## Cd₃Hg₂Zn₃S₈ [#156], neutral native Cd interstitial, 48-atom cell
DD-RSH-CAM+SOC results
calculated largest Eg near the Fermi energy: 2.043 eV
calculated HOMO-LUMO gap: 2.043 eV

## Ag₃SO₄F [#215]
r²SCAN0 results
calculated largest Eg near the Fermi energy: 3.656 eV
calculated HOMO-LUMO gap: 3.656 eV

## Mg₂Sn₂GeO₈ [#12], substitutional Si impurity at the Sn site, 1 in 4
hybrid DFT (HSE06) results
calculated largest Eg near the Fermi energy: 4.458 eV
calculated HOMO-LUMO gap: 4.458 eV

## rhombohedral lanthanum gallate [#167], substitutional Eu impurity at the La site, 1 in 8
hybrid DFT (HSE06) results
calculated largest Eg near the Fermi energy: 3.505 eV
calculated HOMO-LUMO gap: 2.069 eV
cell spin magnetic moment: 6 μB
maximum local spin moment: 5.920 μB
expt.: undoped LaGaO3 (orthorhombic perovskite, Pnma): band gap = 4.4 eV

## tetragonal SrTiO3 [I4/mcm], F substituting for O (6-fold site), 16.7% F
hybrid DFT (HSE06) results
remark: doubtful: a missing or small moment may come from starting with too little spin, or none
calculated largest Eg near the Fermi energy: 3.425 eV
expt.: undoped SrTiO3 (perovskite, I4/mcm): band gap = 3.22 eV (single crystal, 8 K, photoluminescence)

## Ga4Se3S [Pmn21], neutral Ga vacancy (site 1 of 4), 32-atom cell
r²SCANh results
calculated largest Eg near the Fermi energy: 1.521 eV
calculated HOMO-LUMO gap: 0.000 eV

## GaAl₅Sb₆ [#146], neutral antisite Sb on the Ga sublattice, 48-atom cell
hybrid DFT (HSE06) results
calculated largest Eg near the Fermi energy: 0.688 eV
calculated HOMO-LUMO gap: 0.688 eV

## BeCdGeO₄ [#82], substitutional Bi impurity at the Ge site, 1 in 5
GW (G₀W₀@r²SCAN) results
remark: doubtful
calculated largest Eg near the Fermi energy: 1.374 eV